At the GGA-PBEsol level, kyawthuite (BiSbO4) (C2/c) shows an average volume per atom of 13 Å3/atom. Experimentally, BiSbO4 (C2/c) has a volume of 12.86 Å³/atom (293 K, diffraction). According to CHGNet 0.3.0 (machine-learned potential), fcc gold has a Voigt–Reuss–Hill shear modulus of 7.72 GPa, an isotropic Young's modulus in the Voigt–Reuss–Hill (VRH) scheme of 22.63 GPa, a stiffness matrix element C11 of 115.3 GPa, a stiffness matrix element C12 of 103.4 GPa, a stiffness matrix element C44 of 9.19 GPa and a Poisson's ratio νH in the Hill approximation of 0.465. Experimentally, it has a shear modulus of 28 GPa (fcc, 293 K), a Young's modulus of 78 GPa (293 K), a C11 of 192.3 GPa (fcc, 298 K), a C12 of 163 GPa (fcc, 298 K), a C44 of 42.3 GPa and a Poisson's ratio of 0.425 (300 K, fully annealed bulk). At the GGA-PBE level, GeSi2N4 (Pm) (+1.5% biaxial strain in the (100) plane) shows an a-axis length of 7.754 Å, a unit cell dimension b of 3.032 Å, a lattice parameter c of 7.937 Å, a D_calc of 3.812 g/cm³, an average distance from each atom to its closest neighbor of 1.767 Å and a distance from germanium to the closest atom in its first coordination shell of 1.830 Å. At the GGA-PBE level, B2 MnZn (No. 221) (under biaxial strain of -3.6% in the (001) plane, other dimensions fixed) shows an average distance from each atom to its closest neighbor of 2.558 Å, a distance from zinc to the closest atom in its first coordination shell of 2.558 Å and a maximum distance from Zn to its first-shell neighbors of 2.558 Å.